DFT results

At the DFT (r2SCAN) level, Hf3N2 [#164] shows a calculated electronic band gap of 0.00 eV.
At the DFT (r2SCAN) level, Zr3MoC4 [Pm-3m] shows a D_calc of 7.06 g/cm³, a cohesion energy of 7.31 eV/atom and a D(E_F) of 0.357 per eV per atom.
According to r2SCAN+rVV10, CdHg2I6 [#15] has a cell volume per atom of 40.4 Å³/atom.
According to DD-RSH-CAM, Ca3Si2O6(OH)2·2H2O [#9] has a calculated energy by which the lowest direct gap exceeds the band gap with the DD-RSH-CAM functional of 0.07 eV.
At the DFT (r2SCAN) level, the (201) surface of La3VO6 [Cmc21] shows a surface energy σ of 0.93 J/m^2.
At the evGW0 from r2SCAN level, lime (CaO) shows a smallest direct gap from eigenvalue self-consistent GW0 of 7.28 eV. In experiments on it, the smallest direct gap is 6.88 eV (NaCl type, single crystal, 2 K, direct gap at X point).
According to r2SCAN+rVV10, Cd2Ca2Te3Se [#5] has a D_calc of 4.32 g/cm³, a decomposition energy (negative if stable) of 220 meV per atom and a cohesion energy of 3.27 eV/atom.
According to DFT (r2SCAN), RuMg2Y3 [#65] has a cell volume per atom of 24.9 Å³/atom.
At the hybrid DFT (HSE06) level, ZrF4 [#14] shows a calculated electronic band gap of 7.85 eV.
At the DFT (r2SCAN) level, Ir2Bi5O12 [#12] shows an elongation of the Wulff shape of 1.12, a flatness of the Wulff polyhedron of 1.82, a fraction of the Wulff shape covered by the predominant {hkl} family of 39 %, a Wulff-averaged surface energy of 0.45 J/m^2, a formation energy of a 5 nm nanoparticle of -1.065 eV/atom and an equilibrium morphology sphericity of 0.85.
According to DFT (r2SCAN), a Sn2InFe3(30-31) slab [#191] has a surface energy σ of 1.20 J/m^2.
At the r2SCAN+U+rVV10 level, delafossite CrCuO2 shows a cell volume per atom of 10.8 Å³/atom. Measurements on CrCuO2 (R-3m) find a volume of 10.91 Å³/atom (diffraction).
According to DFT (r2SCAN), Pb2SrCl6 [#58] has a cell volume per atom of 33.7 Å³/atom.
At the hybrid DFT (HSE06) level, SnZrO4 [#13] shows a calculated minimum direct band gap of 5.47 eV, a D_calc of 6.25 g/cm³ and a decomposition energy (negative if stable) of 37 meV per atom.
According to DFT (r2SCAN), Ti16Si32N [#25] (NM calculation) has a formation energy of -0.51 eV/atom.
At the r2SCAN+rVV10 level, Sn2CuCoZr2 [#122] shows a calculated electronic band gap of 0.49 eV.
According to G0W0 with spin-orbit coupling, AuBiO2 [#11] has a calculated electronic band gap of 1.77 eV.
At the DFT (r2SCAN) level, the (151) surface of U3Co2Si7 [Cmmm] shows a work function of 3.72 eV.
At the r2SCAN+rVV10 level, a BaHfB2O6(0001) slab [#167] shows a surface energy σ of 0.81 J/m^2.
At the DFT (r2SCAN) level, neutral Va_S in Al2TeS2 [#109] (μ_S at the S-rich limit) shows a formation enthalpy of 3.64 eV.
At the DFT (r2SCAN) level, G-type La2Si2O7 shows a static dielectric constant ε_0 of 13.3.
At the DFT (r2SCAN) level, AgHf [#129] shows an A({001})/A_total from the Wulff construction of 20.1 %.
According to r2SCAN+rVV10, the (10-10) surface of Sc2Fe3Ru [P63/mmc] has a surface energy σ of 2.13 J/m^2.
According to DFT (r2SCAN), an Al3ZnHf2(20-21) slab [#194] has a surface energy σ of 1.83 J/m^2.
According to rev-vdW-DF2, La3Zn11 [Immm] has a formation energy of -0.35 eV/atom.
According to r2SCAN+rVV10, against HSE06's band edges, P on Se's site in Au2(SeO3)2(SeO4) [Cmc21] has a donor ionization energy of 2.21 eV, an acceptor level above the VBM of 1.93 eV, a distance of the deepest charge transition level from the closer band edge of 0.73 eV, a photon energy ħω_max at the maximum of the defect emission band of 1.40 eV and a classical capture barrier height in the configuration coordinate diagram of 0.91 eV.
At the r2SCAN+U, at the ground state's structure level, YLiRb2I6 [#225] shows an estimated energy separation from the Ce³⁺ 5d state to the conduction band minimum of 0.83 eV.
According to DFT (r2SCAN), Pd48SbP15 [Cm] (no spin) has a formation energy of -0.49 eV/atom.
According to DFT (r2SCAN), trigonal Fe3B7O13I boracite has a cell volume per atom of 9.6 Å³/atom. When Fe3B7O13I (F-43c) is measured, the volume is 9.52 Å³/atom (diffraction).
At the r2SCAN+U level, Co2Na3SbO6 [#12] (remark: the magnetic order is undecided) shows a magnetization M of 0.50 μ_B/atom.
According to DFT (r2SCAN), W12TaSc7O48 [#1] (remark: the magnetic order is undecided) has a maximum on-site magnetic moment of 0.42 μB and a μ_0M of 0.02 T.
According to DFT (r2SCAN), PtPdNb6 [#200] has a D_calc of 10.30 g/cm³, a decomposition energy (negative if stable) of 24 meV per atom, a cohesion energy of 6.36 eV/atom and a D(E_F) of 1.06 per eV per atom.